{"formula": "MgCdSi2As4", "sg": "I-4, #82", "xc": "PET-MAD-S 1.6 (machine-learned potential)", "volume per atom [Å³ per atom]": 23.7}
{"formula": "Mg3Sn2S2Te3", "sg": "R3m, #160", "xc": "PBEsol", "volume per atom [Å³ per atom]": 24.7}
{"formula": "CdPd2Ag", "sg": "Fm-3m, #225", "xc": "AM05", "volume per atom [Å³ per atom]": 16.1}
{"formula": "Cs2MoF5", "sg": "P4/mmm", "xc": "PBEsol", "volume per atom [Å³ per atom]": 22.2}
{"formula": "BaGe3Te4", "sg": "Pm, #6", "xc": "HSE06", "volume per atom [Å³ per atom]": 31.9}
{"formula": "Hf3SSe2Te3", "sg": "P3m1, #156", "xc": "r²SCAN+rVV10", "volume per atom [Å³ per atom]": 27.4}
{"formula": "LiIn2GaI4", "sg": "P2/m, #10", "xc": "GAM", "volume per atom [Å³ per atom]": 42.3}
{"formula": "Sn4S4Se3Te", "sg": "P3m1, #156", "xc": "r²SCAN+D3(BJ)", "volume per atom [Å³ per atom]": 25.3}
{"formula": "ScCo2Sn", "sg": "P4/mmm, #123", "case": "P4/mmm configuration, 67% heteroatomic pairs", "xc": "r2SCAN", "remark": "doubtful", "volume per atom [Å³ per atom]": 15.0, "measured": "ScCo2Sn (Fm-3m): volume 14.81 Å³/atom (diffraction)"}
{"formula": "AgH2OCl", "sg": "Pmma", "case": "-1% biaxial strain in the (001) plane", "xc": "PBEsol", "volume per atom [Å³ per atom]": 13.2}
{"formula": "stannite Cu2HgSiTe4", "case": "uniaxial strain ∥ [100]: +1%", "xc": "PET-MAD-S 1.6 (machine-learned potential)", "volume per atom [Å³ per atom]": 28.2}
{"formula": "C4H12Ag2N4O8Pt", "sg": "P2_1/c, #14", "case": "pressure: 1.5 GPa", "xc": "r²SCAN+D3(BJ)", "volume per atom [Å³ per atom]": 9.4, "measured": "C4H12Ag2N4O8Pt (P21/c) at ambient pressure: volume 10.39 Å³/atom (120 K, diffraction)"}
{"formula": "K2CuC2O6", "sg": "Fdd2, #43", "case": "pressure: 9 GPa", "xc": "PBEsol", "volume per atom [Å³ per atom]": 11.5, "measured": "K2CuC2O6 (Fdd2) at ambient pressure: volume 14.11 Å³/atom (diffraction)"}
{"formula": "Ir2HgGa", "sg": "Pm-3m, #221", "xc": "r2SCAN", "volume per atom [Å³ per atom]": 15.6}
{"formula": "BaCaAg2As2", "sg": "P-3m1", "xc": "PET-OMAD-S (machine-learned potential)", "volume per atom [Å³ per atom]": 24.0}
{"formula": "Bi2S3", "sg": "P2_1/c, #14", "xc": "rev-vdW-DF2", "remark": "doubtful: it relaxed to a cell whose proportions differ from the given one's by over 8%", "volume per atom [Å³ per atom]": 25.5, "measured": "Bi2S3 (Pnma): volume 25.11 Å³/atom (diffraction)"}
{"formula": "TiPt2S2Se4", "sg": "P-3m1, #164", "xc": "GFN1-xTB (tight binding)", "remark": "doubtful: it relaxed to a cell whose proportions differ from the given one's by over 8%", "volume per atom [Å³ per atom]": 18.0}
{"formula": "HfTi3N2", "sg": "P4mm", "xc": "r2SCAN", "volume per atom [Å³ per atom]": 13.0}
{"formula": "Y5P4Sb", "sg": "R-3m, #166", "xc": "PBEsol", "volume per atom [Å³ per atom]": 23.2}
{"formula": "FePt3Ni2", "sg": "P1, #1", "case": "Cm-ordered", "xc": "EAM (force field)", "volume per atom [Å³ per atom]": 12.7}
{"formula": "AgCuSn", "sg": "I4/mmm", "xc": "PBEsol", "volume per atom [Å³ per atom]": 17.8}
{"formula": "Ga3Al2N4Sb", "sg": "Cm", "xc": "PET-OMat-S (machine-learned potential)", "volume per atom [Å³ per atom]": 13.7}
{"formula": "AgGaS2", "sg": "R-3m, #166", "xc": "PBEsol", "volume per atom [Å³ per atom]": 20.1, "measured": "AgGaS2 (I-42d): volume 21.15 Å³/atom (diffraction)"}
{"formula": "Rb2ReCl6", "sg": "Fm-3m, #225", "xc": "MACE-MPA-0 (machine-learned potential)", "volume per atom [Å³ per atom]": 30.5}
{"formula": "CoPd2IrGe8", "sg": "C2, #5", "case": "pressure: 9 GPa", "xc": "PET-OMAD-S (machine-learned potential)", "volume per atom [Å³ per atom]": 15.1}
{"formula": "IrCu5", "sg": "R32, #155", "case": "-0.75% (10-10) biaxial strain", "xc": "PBEsol", "volume per atom [Å³ per atom]": 11.8}
{"formula": "Co4RhNiAl6", "sg": "Imm2, #44", "case": "uniaxial strain ∥ [001]: +0.5%", "xc": "r2SCAN", "remark": "doubtful", "volume per atom [Å³ per atom]": 11.9}
{"formula": "Na2ScRuO6", "sg": "P4/mmm", "case": "P4/mmm order with 33% unlike pairs", "xc": "PBEsol", "remark": "doubtful", "volume per atom [Å³ per atom]": 12.2}
{"formula": "MnCo2Ir2ZnGa2", "sg": "P4mm", "xc": "MACE-MPA-0 (machine-learned potential)", "volume per atom [Å³ per atom]": 13.0}
{"formula": "MgLaPd2", "sg": "R-3m, #166", "xc": "r2SCAN", "volume per atom [Å³ per atom]": 21.8}
{"formula": "Sr3Al2In4", "sg": "C2/m", "xc": "r2SCAN", "volume per atom [Å³ per atom]": 29.2}
{"formula": "WMoSSe2Te", "sg": "P3m1, #156", "xc": "r²SCAN+D3(BJ)", "volume per atom [Å³ per atom]": 20.9}